DFT results

Experiment gives Ag3 O4 P1 (P-43n) a volume of 13.68 Å³/atom (diffraction). When Ag3 O4 P1 [P-43m, No. 215] is calculated with MACE-MPA-0 (machine-learned potential), the V/N is 15 A^3/atom.

When intermetallic Hf5RhRu4 [P4/mmm, No. 123] is calculated with PET-OMat-S (machine-learned potential), the V/N is 17 A^3/atom.

When LiAlSiGeO6 [P2] is calculated with LAK, the V/N is 14 A^3/atom.

We ran GGA-PBEsol on Ir8 S7 Te5 [P1, No. 1] (-1.2% biaxial strain parallel to (001)) and found that its V/N is 18 A^3/atom.

We ran GGA-PBEsol on intermetallic Mg3HfTi2Ni6 [Cmmm, No. 65] and found that its V/N is 14 A^3/atom.

When Ta2Nb7 [C2/m] is calculated with GGA-PBEsol, the V/N is 18 A^3/atom.

When Co2 Ga1 Hf2 In1 Ir2 [P-4m2, No. 115] (+2% biaxial strain parallel to (001)) is calculated with GGA-PBEsol, the V/N is 16 A^3/atom.

When Pd3Te8 [R-3] (+2.4% uniaxial strain along [0001]) is calculated with PET-OMAD-S (machine-learned potential), the V/N is 25 A^3/atom.

When C1 Si1 Ti1 W1 [R3m, No. 160] is calculated with GGA-PBEsol, the V/N is 13 A^3/atom.

When intermetallic Mn5Co2Ni5 [C2/m, No. 12] is calculated with GGA-PBEsol (remark: doubtful), the V/N is 11 A^3/atom.

When intermetallic Ru7Al3 [C2/m, No. 12] is calculated with GGA-PBEsol, the V/N is 13 A^3/atom.

When intermetallic Li7Ag2 [P-31m, No. 162] is calculated with GGA-PBEsol, the V/N is 17 A^3/atom.